Calculated properties

With r2SCAN, we obtain for orthorhombic Fe5Ga intermetallic [Cmmm, orthorhombic] a net magnetic moment of 2.19 μB/atom.
Calculations on rhombohedral LaFeO3 (+1.2% (0001) biaxial strain) with PBEsol+SOC yield a net magnetic moment of 0.76 μB/atom. Measurements on unstrained LaFeO3 (orthorhombic perovskite, Pnma) find a saturation moment per atom of 0.0088 μB (single crystal, in a saturating field, weak ferromagnetic moment of canted antiferromagnet, bulk).
Calculations on cubic MnFeGa2 intermetallic [Fm-3m, cubic] with PBEsol yield a net magnetic moment of 0.68 μB/atom.
Calculations on Cs2KMoBrF5 [I4mm] with PBEsol yield a net magnetic moment of 0.30 μB/atom.
With PBEsol, we obtain for L10 MnNi [P4/mmm, tetragonal] (remark: doubtful: it relaxed to a cell whose proportions differ from the given one's by over 8%) a net magnetic moment of 0.00 μB/atom.
Calculations on tetragonal NbMoCo6 intermetallic [P4/mmm, tetragonal] with r2SCAN yield a net magnetic moment of 0.68 μB/atom.
With r²SCAN+rVV10, we obtain for triclinic HFeO2 [P1, triclinic] a net magnetic moment of 0.00 μB/atom.
With r2SCAN, we obtain for brannerite-type CuV2O6 [C2/m] a net magnetic moment of 0.11 μB/atom.
Calculations on monoclinic Mn3Pd2PtNi6 intermetallic [C2/m, monoclinic] with r²SCAN+rVV10 yield a net magnetic moment of 1.36 μB/atom.
With r²SCAN+SOC, we obtain for Heusler NbCo2Al [Fm-3m] a net magnetic moment of 0.50 μB/atom. Measurements on it find a saturation moment per atom of 0.338 μB (L2_1).
With HLE17, we obtain for Mn2CoAl [F-43m] (+0.5% uniaxial strain along [001]) a net magnetic moment of 2.07 μB/atom. Experiment gives unstrained Mn2CoAl (F-43m) a saturation moment per atom of 0.5 μB (polycrystal, 5 K, SQUID magnetometry).
With HSE06, we obtain for cubic TiPdCoGa intermetallic [F-43m, cubic] a net magnetic moment of 0.48 μB/atom.